crystal  symmetry  theory  theoretical minimum direct band gap with spin-orbit coupling [eV]  lab value
InSnS₃  P-31m  r²SCAN+rVV10  1.36  -
AgPtRhO₄  Imma  DFT-r2SCAN  1.16  -
Si19Te8  R3c  DFT-r2SCAN  1.03  -
Hg(AsF₆)Cl  C2  DFT-r2SCAN  2.73  -
BiBO₃  R-3c  DFT-r2SCAN  2.32  -
Sn₃O₂F₂  Pnma  r²SCAN+rVV10  2.79  -
Th2PON  P3m1  DFT-r2SCAN  1.72  -
Ru₂Sb₃As  Pm  DFT-r2SCAN  0.56  -
RbThTe₂Br  P2₁/m  r²SCAN+rVV10  1.88  -
Na₃SbO(PO₄)₂  P2₁2₁2₁  DFT-r2SCAN  3.74  -
BaHfGe₂O₇  C2  DFT-r2SCAN  4.41  -
USn₂S₅  C2/c  r²SCAN+rVV10  0.22  -
Hf₂MoO₄(PO₄)₂  Pbcn  DFT-r2SCAN  3.69  -
SrAu₂F₈  I-4  DFT-r2SCAN  2.83  -
TlLaCdCl₆  P-31c  r²SCAN+rVV10  3.92  -
SrCaTe₂  P4/mmm  r²SCAN+rVV10  1.71  -
KTaN₂  I-42d  DFT-r2SCAN  3.05  KTaN2 (Pbca): band gap 2.5 eV (powder, diffuse reflectance)
SrHfS₃  C2/m  DFT-r2SCAN  1.50  -
C14H20ClIrN2S  P-1  r²SCAN+rVV10  2.07  -
Rb3SI  Pnma  r²SCAN+rVV10  2.14  -
Ba₃Bi(BO₃)₃  R-3  DFT-r2SCAN  3.15  -
LiRhSnO₄  Imma  DFT-r2SCAN  1.82  -
K₃Na₂LiI₆  C2/m  r²SCAN+rVV10  4.16  -
Y₃GaTe₆  Cmc2₁  r²SCAN+rVV10  0.99  -
TlAg₂TaS₄  Ama2  r²SCAN+rVV10  1.86  -
Cs₂RbPaO₄  P2/m  DFT-r2SCAN  2.48  -
Na5AgI6  C2/m  r²SCAN+rVV10  3.44  -
ZnTiTeO6  P-31c  DFT-r2SCAN  3.01  -
La₃SbN₂  Pmmn  DFT-r2SCAN  0.15  -
KTlAgCl3  P21/m  r²SCAN+rVV10  2.74  -
K₃LaTe₂O₉  P6₃/mmc  DFT-r2SCAN  3.63  -
CsCdAuSe₂  Cmme  r²SCAN+rVV10  2.35  -